Simulation summary

Q: What does DFT-HSE06 give for tetragonal barium orthosilicate (Ba2SiO4) in I4/mmm?
A: The V/N is 13.9 Å³/atom.
In the lab, Ba2SiO4 (Pnma) shows a volume of 15.84 Å³/atom (diffraction).

Q: What does r2SCAN+rVV10 give for rhombohedral SnReS4 in R3m?
A: The V/N is 20.2 Å³/atom.

Q: What does DFT-r2SCAN give for cubic Na3TeF in Pm-3m (+1.2% uniaxial deformation along [111])?
A: The V/N is 20.5 Å³/atom.

Task: estimate the DFT-PBEsol result for orthorhombic In2AlPSb2 in Imm2.
Answer: V/N 29.3 Å³/atom

Task: estimate the BEEF-vdW result for Pt7Cu in Fm-3m.
Answer: V/N 15.5 Å³/atom
Experimentally, it has a volume of 14.77 Å³/atom (diffraction).

Q: What does SG4 give for orthorhombic Li2SnSe3 in Imm2?
A: The V/N is 25.1 Å³/atom.
Experiment gives Li2SnSe3 (Cc) a volume of 25.08 Å³/atom (173 K, diffraction).

Q: What does DFT-r2SCAN give for orthorhombic Ga2NP in Pmc2_1?
A: The V/N is 15.4 Å³/atom.

Task: estimate the DFT-HSE06 result for Ca2AuPd in Fm-3m.
Answer: V/N 23.3 Å³/atom

Task: estimate the DFT-PBEsol result for AgPS in Pnma (at 1.5 GPa).
Answer: V/N 19.6 Å³/atom

Q: What does r2SCAN+D3(BJ) give for tetragonal Cu2CdCl4 in P-42m?
A: The V/N is 22.7 Å³/atom.

Q: What does rVV10 give for tetragonal zinc selenate (ZnSeO4) in I4_1/a?
A: The V/N is 12.3 Å³/atom.

Task: estimate the r2SCAN+rVV10 result for monoclinic CsKCd2SPo2 in Cm (+3.6% equibiaxial strain in (001)).
Answer: V/N 37.4 Å³/atom

Q: What does rVV10 give for zinc-blende beryllium sulphide in F-43m?
A: The V/N is 14.6 Å³/atom.

Task: estimate the DFT-r2SCAN result for hexagonal ZrZn2 in P-62m.
Answer: V/N 16.8 Å³/atom
In experiments on ZrZn2 (Fd-3m), the volume is 16.86 Å³/atom (diffraction).

Q: What does DFT-PBEsol give for tetragonal TiTaZrAl5 in P4/mmm?
A: The V/N is 16.5 Å³/atom.

Q: What does r2SCAN+D3(BJ) give for Ga2TeS in P63mc (+1.6% biaxial strain in the (0001) plane)?
A: The V/N is 26.5 Å³/atom.